[MS2] InVO4-III: cell volume per atom = 14 Å³/atom [experimental value: volume = 13.53 Å³/atom (diffraction)]
[PBE+D3] A15 V3Si: formation energy = -0.5 eV atom⁻¹ [experimental value: formation enthalpy = -36 kcal/mol (298 K)]
[r2SCANh] RhPb (P6/mmm): cell volume per atom = 21 Å³/atom [experimental value: volume = 20.61 Å³/atom (diffraction)]
[r2SCAN] wurtzite-derived ZnSiN2: cohesive energy per atom = 4.90 eV atom⁻¹
[HSEsol] Cs2ZnGe3Se8 (P2_12_12_1, No. 19): formation energy = -0.7 eV atom⁻¹
[r2SCAN+D4] Nowotny–Juza LiZnP: unit-cell parameter a = 5.683 Å [experimental value: a = 5.779 Å (MgAgAs type)]
[PBE0] CsSc(SeO3)2 (Pnma, No. 62): cell volume per atom = 18 Å³/atom [experimental value: volume = 17.12 Å³/atom (298 K, diffraction)]
[SCAN] CrCl2 (Pnnm, No. 58): calculated minimum vertical gap between the valence and conduction bands = 1.78 eV
[HSE06] monoclinic WO2 (P2_1/c, No. 14): cell volume per atom = 11 Å³/atom [experimental value: volume = 11.09 Å³/atom (diffraction)]
[HSE06+D3] ThOTe (P4/nmm): calculated band-gap energy = 0.5 eV [experimental value: optical gap = 1.45 eV (at an unstated temperature, by optical absorption, on a single crystal)]
[PBEsol] stannite-type Cu2CoSnS4: cell volume per atom = 19 Å³/atom [experimental value: volume = 19.63 Å³/atom (diffraction)]
[r2SCAN+D3] BaFe2Se3 (Pnma): formation energy = -1.1 eV atom⁻¹
[r2SCAN+rVV10] trirutile ZnSb2O6: cohesive energy per atom = 4.38 eV atom⁻¹
[AM05] Na2CdGe2Se6 (Cc): unit-cell parameter a = 7.754 Å, cell length b = 13.310 Å, cell length c = 12.225 Å, β = 99.52 deg
[r2SCANh, Reuss's bound, as under hydrostatic pressure] Ba2YCu4O8 (Y124): bulk modulus = 111 GPa [experimental value: bulk modulus = 106 GPa (Birch equation fit to low-pressure data, with B'=39, neutron diffraction under pressure)]
[SCAN] YCu (Pm-3m, No. 221): unit-cell parameter a = 3.452 Å [experimental value: a = 3.476 Å (CsCl type, 298 K)]